Calculations on Ba2ZnS3 (No. 62) with r2SCAN+rVV10 yield a hole eff. mass (directional harmonic avg.) of 0.770 mₑ.
With MS2, we obtain for chalcopyrite ZnGeAs2 a calculated minimum direct energy gap of 0.535 eV. Experiment gives ZnGeAs2 (I-42d) a band gap of 1.15 eV (chalcopyrite, 300 K).
With mBEEF, we obtain for Bi2Ta2O7 (No. 227) (at the lattice parameters of Bi2Ir2O7) a mean density of states in a window of roughly ±0.4 eV centred on EF of 0.528 states/eV per atom.
With PET-MAD-S 1.6+D3(BJ) (machine-learned potential), we obtain for C7H3ClN2O2 (No. 2) (at 3 GPa) a mean atomic volume of 10.6 A^3/atom. Experiment gives C7H3ClN2O2 (P-1) at ambient pressure a volume of 12.91 Å³/atom (294 K, diffraction).
Calculations on In3B3N4As2 (No. 38) with r2SCAN+rVV10 (remark: doubtful) yield a mean density of states in a window of roughly ±0.4 eV centred on EF of 0.173 states/eV per atom.
With r2SCAN meta-GGA, we obtain for MgZnSc4Se8 (No. 216) ((001)-plane biaxial strain: -0.5%) a mean atomic volume of 24.3 A^3/atom.
Calculations on TaRhCoZn (No. 216) with WC (remark: doubtful: the smearing may have much effect on the result) yield a magnetization M of 0.08 μB/atom.
With r2SCAN meta-GGA, we obtain for GaSeO (P1) an E_form of -1.12 eV/atom.
With r2SCAN0, we obtain for FeTeCl7 (No. 1) (at 4 GPa) a highest spin magnetic moment among all atomic sites of 4.051 μ_B.
Calculations on orthorhombic LaTaO4 (+1.5% [100] uniaxial strain) with GGA-PBEsol yield a strain energy Es of 2.961 meV/atom and a uniaxial stress (+ tensile, − compressive) of 4.831 GPa.
With r2SCAN meta-GGA, we obtain for BaNpO3 (No. 221) (remark: doubtful) a single-crystal elastic constant C44 of 61.62 GPa, a ν (Hill average) of 0.287, a polycrystalline longitudinal sound velocity of 5.215 km/s, an isotropic aggregate VS of 2.852 km/s and a Debye characteristic temperature from elastic data of 367.6 K.
With r2SCAN+D3(BJ), we obtain for rhombohedral S ((11-20)-plane biaxial strain: -0.75%) a mean atomic volume of 22.8 A^3/atom. Experimentally, unstrained S (R-3) has a volume of 23.56 Å³/atom (183 K, diffraction).